SCAN run on AlInO2 [I4mm] finished: theoretical bandgap = 2.90 eV
PBEsol+SOC run on CoNiZnGe [I-4m2] finished: theoretical bandgap = 0.00 eV
r²SCAN run on BeZn4Se5 [I-4] finished: atomic volume = 21.5 Å^3/atom
DD-PBE0 run on Zr2Pt2GaSb [I-42d], +1.6% uniaxial strain along [110] finished: theoretical bandgap = 1.23 eV
optB88-vdW run on orthorhombic Zr₂CdN [Cmcm] finished: near-Fermi-level density of states (DOS, window half-width ≈ 0.2 eV) = 0.565 states/eV per atom
r²SCAN run on zircon-type lutetium phosphate finished: atomic volume = 11.5 Å^3/atom [experiment: volume = 11.44 Å³/atom (298 K, diffraction)]
GGA-PBEsol run on cubic Ba₂GaNbO₆ [Fm3̄m] finished: direction-averaged n(0) = 2.261, double refraction (ne − no) = 0.000
r²SCAN run on trigonal Pb₄CGe₃ [P3m1] finished: near-Fermi-level density of states (DOS, window half-width ≈ 0.2 eV) = 0.265 states/eV per atom
DFT-LDA run on hexagonal Hf₂ScN [P6₃/mmc], [112̄0] axis strained uniaxially by -1.2% finished: near-Fermi-level density of states (DOS, window half-width ≈ 0.2 eV) = 1.046 states/eV per atom
SCAN run on Ni2B [P63/mmc] finished: atomic volume = 9.0 Å^3/atom [experiment: Ni2B (I4/mcm): volume = 8.82 Å³/atom (diffraction)]
HSE run on tetragonal strontium hafnate [I4/mcm], under biaxial strain of +2% in the (001) plane finished: theoretical bandgap = 5.61 eV [experiment: unstrained SrHfO3 (cubic perovskite, Pm-3m): band gap = 6.1 eV]
GGA-PBEsol run on tetragonal Na₂BaSrSb₂ [P4̄m2], keeping the Na₂BaSrAs₂ lattice finished: lowest ω_opt(Γ) (< 0 if imaginary) = 56.50 cm-1
GGA-PBEsol run on antiperovskite Sr₃SnO [Pm3̄m], [001] axis strained uniaxially by +0.8% (remark: without LO-TO splitting) finished: highest phonon wavenumber at q = 0 (without LO–TO splitting) = 250 cm-1
HISS run on orthorhombic Ca₂Au [Cmce] finished: theoretical bandgap = 0.00 eV
r²SCAN+D3(BJ) run on HfV3S3Se5 [P3m1], on the lattice of HfSn3S3Se5 finished: near-Fermi-level density of states (DOS, window half-width ≈ 0.4 eV) = 0.637 states/eV per atom, spin polarization ratio near the Fermi energy = 77.56 %, maximum local spin moment = 1.544 Bohr magnetons
RS-DDH run on orthorhombic PbSi₅C₆ [C222] finished: theoretical direct gap Eg,dir = 2.440 eV
GGA-PBEsol run on GdBr2I [Cmcm] finished: maximum local spin moment = 6.920 Bohr magnetons
r²SCAN+D3(BJ) run on tetragonal BiSbOS₂ [P4/nmm], under biaxial strain of -1.5% in the (001) plane finished: strain along the (001) plane normal = 1.104 %
GGA-PBEsol run on cubic PtAg₃ [Pm3̄m], under biaxial strain of -1% in the (111) plane finished: lowest ω_opt(Γ) (< 0 if imaginary) = 118.6 cm-1
GGA-PBEsol run on rhombohedral Na₂YAgBr₆ [R3] finished: atomic volume = 30.8 Å^3/atom
r²SCAN run on trigonal In₂AlP₂As [P3m1], under biaxial strain of -1.5% in the (0001) plane finished: lowest ω_opt(Γ) (< 0 if imaginary) = 50.87 cm-1, κl,avg (300 K) = 37.72 W/m·K, lattice thermal conductivity perpendicular to the c axis at room temperature = 40.40 W/m·K, lattice thermal conductivity parallel to c (300 K) = 32.36 W/m·K, direction-averaged lattice contribution to the thermal conductivity at room temperature with every element isotopically pure = 37.84 W/m·K
rSCAN run on trigonal ZnNbF₆ [P312], 5 GPa finished: near-Fermi-level density of states (DOS, window half-width ≈ 0.2 eV) = 1.357 states/eV per atom
PET-OMat-S (machine-learned potential) run on monoclinic Na₂Al₂P₂S [C2/m] finished: Hill-averaged shear modulus GH = 19.47 GPa, Hill-averaged Young's modulus = 49.12 GPa, VRH Poisson's ratio = 0.262, polycrystalline P-wave velocity = 5.356 km/s, polycrystalline transverse sound velocity = 3.043 km/s, θD from the mean sound velocity = 360.1 K
GGA-PBEsol run on monoclinic Ba₄SbICl₄ [Cm] finished: theoretical bandgap = 1.52 eV
vdW-DF2 run on tetragonal ScRh₂Si₂ [I4/mmm] finished: lowest ω_opt(Γ) (< 0 if imaginary) = 109.5 cm-1
SCAN+rVV10 run on hexagonal Pt₅Rh [P6̄2m] finished: enthalpy of formation = 0.05 eV per atom
HSE run on monoclinic CuCdAlS₃ [Cm], under biaxial strain of -2% in the (001) plane finished: theoretical bandgap = 1.94 eV
r²SCAN run on BaWF6 [Fm-3m] finished: enthalpy of formation = -3.05 eV per atom
r²SCAN run on tetragonal Sn₂HfO₄ [P4₂/mbc], keeping the Sn₂TiO₄ lattice finished: lowest ω_opt(Γ) (< 0 if imaginary) = 24.94 cm-1
HSE06+D3 run on tetragonal GaPSe₄ [P4̄2c] finished: theoretical bandgap = 2.53 eV
SCAN+rVV10 run on tetragonal CsBe₄As₃ [P4/mmm] finished: atomic volume = 18.6 Å^3/atom
HSE run on orthorhombic BaS₂ (barium disulfide) [Immm], under biaxial strain of +3.6% in the (010) plane finished: lowest ω_opt(Γ) (< 0 if imaginary) = 98.01 cm-1